Calculated properties

With r2SCAN, we obtain for Mn13Co2 [C2/m] (at 2.5 GPa) (remark: doubtful: the cell isn't fully relaxed) a N(E) within ~0.4 eV of EF of 0.937 states/eV per atom, a spin polarization P close to the Fermi level of -37.17 % and a largest on-site spin moment of 3.603 μ_B.

With PET-OMAD-S (machine-learned potential), we obtain for a 2D slab of ordered GeS1.5Te0.5 (+1.6% biaxial strain in its plane) a strain energy per atom of 5.551 meV/atom and an average in-plane stress (tensile positive) of 1.549 N/m.

With G0W0+BSE, we obtain for trirutile-type Li2TiF6 (+2.4% biaxial strain in the (100) plane, other dimensions held) a ground-state direct-exciton binding energy of 3.223 eV, a lowest bright exciton energy of 6.323 eV and a refractive index at 589 nm including excitonic effects of 1.537.

With MS2, we obtain for MgZrO3 [P4mm] an atomic volume of 14.1 A^3/atom.

Calculations on CaHfN2 [Pmmn] with PBEsol (remark: without LO-TO splitting) yield a highest phonon wavenumber at q = 0 (without LO–TO splitting) of 756 cm⁻¹.

Calculations on Ruddlesden-Popper Sr2TiO4 [I4/mmm] (+1.5% shear strain between [110] and [001]) with SCAN (remark: doubtful) yield an electron band mass of 0.65 m0.

With PBEsol, we obtain for Ta2Mn3Ge [R-3m] (spins 120° order) a N(E) within ~0.2 eV of EF of 1.406 states/eV per atom, a largest on-site spin moment of 0.893 μ_B and an E − E(FM start) of 60.53 meV per Mn atom.

Calculations on La6As2SbBi3 [C2/m] (-2% biaxial strain in the (010) plane) with PBEsol yield an atomic volume of 31.8 A^3/atom.

Calculations on Pb3CdSnTe5 [R3m] with SG4 yield a harmonic mean of the directional hole effective masses of 0.209 m0.

With LDA, we obtain for WFeB2 [Pnma] a N(E) within ~0.4 eV of EF of 0.472 states/eV per atom.

With PBEsol+DMFT, we obtain for Hf2VSe4Te2 [C2/m] (at 6 GPa) a calculated energy gap of 0.00 eV.

Experimentally, VNi2Ga (Fm-3m) has a volume of 12.23 Å³/atom (diffraction). With PBEsol, we obtain for VNi2Ga [P4/mmm] an atomic volume of 11.7 A^3/atom.